{"compound": "TaNbMo₂P₄", "space_group": "Amm2", "system": "lead incorporated on the molybdenum sublattice (site 1 of 2), 1 out of 6", "method": "vdW-DF-cx", "remark": "doubtful: it includes the strain energy of another functional's geometry", "substitution energy [eV]": 5.07}
{"compound": "NbSSe", "space_group": "R3m", "system": "two-dimensional structure, thickness of 4 layers", "method": "optB86b-vdW", "density of states within about 0.2 eV of the Fermi level [states/eV per atom]": 0.867}
{"compound": "2H-PbI2", "space_group": "P-3m1", "method": "CHGNet 0.3.0+D3(BJ) (machine-learned potential)", "remark": "doubtful: it relaxed to a cell whose proportions differ from the given one's by over 8%", "volume [Å³/atom]": 41.9, "experiment": "volume = 41.79 Å³/atom (diffraction)"}
{"compound": "low-temperature covellite (CuS)", "system": "(001) face, 13.7 Å thick film", "method": "PBE", "density of states within about 0.2 eV of the Fermi level [states/eV per atom]": 0.231}
{"compound": "KAgO₂", "space_group": "P2₁/c", "system": "(010) face, 7.4 Å thick film", "method": "PBEsol", "surface energy [J/m2]": 0.72}
{"compound": "FeCoPt", "space_group": "P3m1", "system": "(11-20) face, 5.3 Å thick film", "method": "PBEsol", "net magnetic moment [μB/atom]": 1.66}
{"compound": "TaMo₂ReS₈", "space_group": "Pmm2", "system": "neutral tantalum antisite on the molybdenum site (site 2 of 2), 24-atom cell, chemical potentials of the pure elements", "method": "vdW-DF2", "remark": "doubtful: it includes the strain energy of another functional's geometry", "formation energy [eV]": -0.28}
{"compound": "W₅Mo₂", "space_group": "Fmmm", "system": "(100) face, 6.3 Å thick film", "method": "MACE-MPA-0 (machine-learned potential)", "surface energy [J/m2]": 3.88}
{"compound": "IrNiGeSi", "space_group": "Pmm2", "system": "(110) face, 6.8 Å thick film", "method": "PBEsol", "density of states within about 0.2 eV of the Fermi level [states/eV per atom]": 0.433}
{"compound": "Zr₂Mo₂C₃Si", "space_group": "P6₃mc", "system": "scandium incorporated on the zirconium sublattice (6-fold site), 25% Sc-doped", "method": "PBEsol", "density of states within about 0.4 eV of the Fermi level [states/eV per atom]": 0.388}
{"compound": "Mg₄SnGeSi₂N₈", "space_group": "P1", "method": "r²SCAN+D3(BJ)-ATM", "mean electronic relative permittivity": 4.553, "long-wavelength refractive index (mean over directions)": 2.134}
{"compound": "rhombohedral SbI₃", "system": "two-dimensional structure, thickness of 3 layers", "method": "PBE+D3(BJ)", "theoretical band gap [eV]": 2.05, "experiment": "bulk SbI3 (R-3): band gap = 2.3 eV"}
{"compound": "Si₂CGe", "space_group": "P-4m2", "system": "(100) face, 12.2 Å thick film", "method": "PBE", "density of states within about 0.2 eV of the Fermi level [states/eV per atom]": 0.133}
{"compound": "1T-PtSe₂", "system": "two-dimensional structure, 1-layer-thick film", "method": "LDA", "electron affinity [eV]": 4.54}
{"compound": "Na₃GdBr₆", "space_group": "R3", "system": "neutral sodium vacancy (site 1 of 3), simulation box of 30 atoms", "method": "PBE", "remark": "doubtful", "net spin moment of the cell [μB]": 21.61, "largest spin moment on one atom [μB]": 6.765}
{"compound": "Zn₃SeTe₂", "space_group": "P3m1", "method": "PET-MAD-S 1.6 (machine-learned potential)", "bulk modulus [GPa]": 50}
{"compound": "HfNi₄As₂", "space_group": "P4₂/mnm", "system": "(001) face, 3.8 Å thick film", "method": "PBE", "work function [eV]": 4.57}
{"compound": "W₄S₄Se₃Te", "space_group": "Pm", "system": "chromium incorporated on the tungsten sublattice (site 2 of 4), 25% Cr-doped", "method": "r²SCAN+rVV10", "lattice constant a [Å]": 5.585, "lattice constant b [Å]": 3.246, "lattice constant c [Å]": 13.04, "mean distance from the doped site to its 6 nearest neighbours [Å]": 2.393, "change in volume per atom [%]": -2.196}
{"compound": "WMo", "space_group": "Cmmm", "system": "(100) face, 7.9 Å thick film", "method": "PBEsol", "work function [eV]": 4.15}
{"compound": "ZrTiS₃Se", "space_group": "P3m1", "system": "chlorine incorporated on the selenium sublattice, 1 out of 4", "method": "HSE06", "remark": "doubtful", "theoretical widest gap near the Fermi level [eV]": 0.619, "net spin moment of the cell [μB]": 1, "largest spin moment on one atom [μB]": 0.321}
{"compound": "KCu₄Se₃", "space_group": "P4/mmm", "system": "neutral interstitial nitrogen, 32-atom cell, chemical potentials of the pure elements", "method": "PET-OMAD-S (machine-learned potential)", "formation energy [eV]": 1.82}
{"compound": "TiNbS₄", "space_group": "Cmmm", "method": "r2SCAN", "density of states within about 0.4 eV of the Fermi level [states/eV per atom]": 0.445}
{"compound": "hexagonal diamond (C)", "method": "r2SCAN", "bulk modulus [GPa]": 451, "experiment": "C (diamond, Fd-3m): bulk modulus = 442 GPa (ultrasonic measurement)"}
{"compound": "orthorhombic MgGeN₂", "system": "(010) face, 16.6 Å thick film", "method": "PBEsol", "surface energy [J/m2]": 1.81}
{"compound": "LiPt₆Zn", "space_group": "P4/mmm", "system": "neutral interstitial boron, 32-atom cell, chemical potentials of the pure elements", "method": "MACE-MPA-0 (machine-learned potential)", "formation energy [eV]": 0.21}
{"compound": "Sr₂MgWO₆", "space_group": "I4/m", "system": "(100) face, 5.5 Å thick film", "method": "HSE06@PBE", "electron affinity [eV]": 1.45}
{"compound": "CoRhAl₄", "space_group": "R-3m", "system": "(11-20) face, 4.1 Å thick film", "method": "PET-OMat-S (machine-learned potential)", "surface energy [J/m2]": 1.36}
{"compound": "Rb₂ClBr", "space_group": "P4/mmm", "method": "r2SCAN", "theoretical band gap [eV]": 4.81}
{"compound": "NiAs-type PtBi", "system": "antimony incorporated on the bismuth sublattice, 1 out of 16", "method": "PBE", "remark": "doubtful: it includes the strain energy of another functional's geometry", "substitution energy [eV]": -0.17}
{"compound": "Sn2SSe", "space_group": "R-3m", "method": "PBEsol", "formation energy [eV/atom]": -0.45}
{"compound": "W₂MoS₄Se₂", "system": "phosphorus incorporated on the selenium sublattice (next to 2 Mo and 1 W) in a sheet, 1 out of 6", "method": "revTPSS", "remark": "doubtful: the moment doesn't fit the electron count, so bands are partly filled on this k-mesh", "net spin moment of the cell [μB]": 0.555, "largest spin moment on one atom [μB]": 0.058}
{"compound": "β-Si₃N₄", "system": "(0001) face, 4.4 Å thick film", "method": "PBEsol", "electron affinity [eV]": 4.60, "experiment": "Si3N4 (amorphous): electron affinity = 2.1 eV"}